Computed values

compound & space group & functional & volume [Å³ per atom] & experiment \\
\hline
FeB-type HfSi & Pnma & BLYP & 18 & volume 16.97 Å³/atom (diffraction) \\